First-principles data

At the GGA-PBEsol level, the VNbO4 (100) surface (I-4m2, No. 119) (slab thickness = 7.7 Å) shows a N(E) within ~0.2 eV of EF of 0.535 states/eV per atom, a spin polarisation near the Fermi level of 86.38 % and a maximum spin magnetic moment on a single atom of 1.340 μ_B.
At the GGA-PBE level, ordered Si0.5Ge0.375Sn0.125 (R3m, No. 160) shows a lattice constant a of 4.051 Å and a unit-cell parameter c of 39.65 Å.
At the MACE-MPA-0 (machine-learned potential) level, the ordered Cd0.2Zn0.8S (11-20) surface (R3m, No. 160) (slab thickness = 7.7 Å) shows a surface energy γ of 0.35 J/m2.
At the GGA-PBEsol level, the point defect V_Cu× in AuCuO (Cmme, No. 67) (24-atom host supercell) shows an average nearest-neighbor outward relaxation at the defect site of -0.190 Å and a maximum host-atom displacement Δr_max of 0.191 Å.
According to GGA-PBE, the point defect V_Al× (4-fold site) in Al2NP (P3m1, No. 156) (vs. pure elements, 36 atoms/cell) has a formation energy of 2.44 eV.
According to GGA-PBEsol, the Ta2O5 (010) surface (Pmmn, No. 59) (slab thickness = 19.5 Å) has a VBM depth below vacuum of 5.64 eV.
At the r2SCAN meta-GGA level, the ordered Mg1.5Zn0.5In (010) surface (P-62m, No. 189) (slab thickness = 14.9 Å) shows a surface energy γ of 0.61 J/m2.
Measurements on Ga0.75Al0.25N (alloy, P63mc) find a band gap of 3.95 eV (film, 106 nm, 300 K, spectroscopic ellipsometry). According to DFT-LDA, the point defect V_Ga× (site 3 of 3) in ordered Ga0.75Al0.25N (P3m1, No. 156) (32-atom host supercell) (remark: doubtful: the moment doesn't fit the electron count, so bands are partly filled on this k-mesh) has a calculated largest spacing between adjacent energy levels near the Fermi level of 2.086 eV and a calculated highest occupied to lowest unoccupied eigenvalue gap of 0.000 eV.
At the rev-vdW-DF2 level, the point defect Bi_Te (site 1 of 3) in WMoSTe3 (P-3m1, No. 164) (1 in every 18 substituted) shows a substitution energy of 1.36 eV.
At the DFT-LDA level, the rutile GeO2 (100) surface (slab thickness = 17.7 Å) shows a CBM depth below vacuum of 6.80 eV.
At the GGA-PBEsol level, CoCu (P2/m, No. 10) shows a shortest interatomic distance of 2.416 Å.
At the HSE06@PBE level, the (11-20) surface of NaLaO2 (R-3m) (7.3 Å film) shows a calculated lowest direct band-gap energy E_dir of 3.812 eV.